Calculated properties

Calculations on RbLi2BiBr3Cl3 (P1) with AM05 yield an E_f of -1.64 eV/atom.

With rev-vdW-DF2, we obtain for HfSnO₃ (#160) (remark: doubtful: it includes the strain energy of another functional's geometry) an E_f of -2.76 eV/atom.

With LDA, we obtain for GaInCu₂Te₄ (#121) a frequency of the lowest Γ-point optical mode (negative values denote imaginary frequencies) of 44.44 cm-1.

Calculations on Zr₂P₂TeSe (#44) with r²SCAN yield a highest zone-center phonon frequency of the computed cell of 339.1 cm-1.

With GGA-PBEsol, we obtain for Cu3AsTe2Se2 (C2) (+3% uniaxial strain along [001]) a volume per atom of 23.5 Å^3/atom.

Calculations on GaAl₃Fe₂ (#5) (+0.5% biaxial strain in the (001) plane) with CHGNet 0.3.0 (machine-learned potential) (remark: without LO-TO splitting) yield a highest optical phonon frequency at Γ of 377 cm-1.

With GW (G₀W₀@HSE06), we obtain for CdZn3Se2Te2 (P3m1) a computed band gap of 1.22 eV.

With r²SCAN, we obtain for CaCo2As2 (P-3m1) a computed band gap of 0.00 eV.

Calculations on cadmium metaarsenate (#162) with G0W0+BSE yield a n(589 nm) with excitonic effects of 1.943.

Calculations on Ge₉Si (#82) with optB86b-vdW yield an E_f of 0.01 eV/atom.

Measurements on Cu2ZnSiS4 (Pmn21) find a volume of 18.26 Å³/atom (296 K, diffraction). With r2SCAN+D3(BJ), we obtain for wurtz-stannite Cu₂ZnSiS₄ a volume per atom of 17.6 Å^3/atom.

With WC, we obtain for Ni₂ZrP₂ (#164) (remark: doubtful: the average over energy may be far from the value at the Fermi level itself, and can even change the other way) an electronic DOS in a window of about ±0.2 eV centered on the Fermi energy of 0.730 states/eV per atom.

With PET-OMAD-S (machine-learned potential), we obtain for Mg3BeO4 (P63mc) a Debye temperature (elastic) of 672.9 K.

Calculations on NiCoFe (#107) with mBEEF yield an E_f of -0.08 eV/atom.

With GGA-PBEsol, we obtain for MnCoAl (P4/nmm) a transverse elastic wave velocity in the polycrystal of 4.189 km/s and a Debye temperature (elastic) of 618.2 K.

Calculations on Zn₂Au₂MgSr (#164) with r2SCAN+SOC yield an electronic DOS in a window of about ±0.2 eV centered on the Fermi energy of 0.374 states/eV per atom.

With rVV10, we obtain for Ta₂Se (#129) (remark: without LO-TO splitting) a highest optical phonon frequency at Γ of 204 cm-1.

Calculations on Pt2CuIn (I4/mmm) with AM05 yield a computed band gap of 0.00 eV.

Calculations on Ni₂AuRhGe₂ (#99) with r²SCAN yield a volume per atom of 13.7 Å^3/atom.

With PET-OMat-S (machine-learned potential), we obtain for PdIrTi₄ (#123) a volume per atom of 15.8 Å^3/atom.

With GGA-PBEsol, we obtain for CdMg3S2Te2 (Pm) (-1.5% biaxial strain in the (001) plane) a volume per atom of 27.5 Å^3/atom.

Calculations on MgLiRbS₂ (#119) with PET-OMAD-S (machine-learned potential) (remark: without LO-TO splitting) yield a highest optical phonon frequency at Γ of 413 cm-1.

Calculations on Sn₄Co₂Mn (#166) with HSE06 yield a frequency of the lowest Γ-point optical mode (negative values denote imaginary frequencies) of 107.7 cm-1.

Calculations on SnC₃Si₆ (#8) with GGA-PBEsol yield an E_f of 0.31 eV/atom.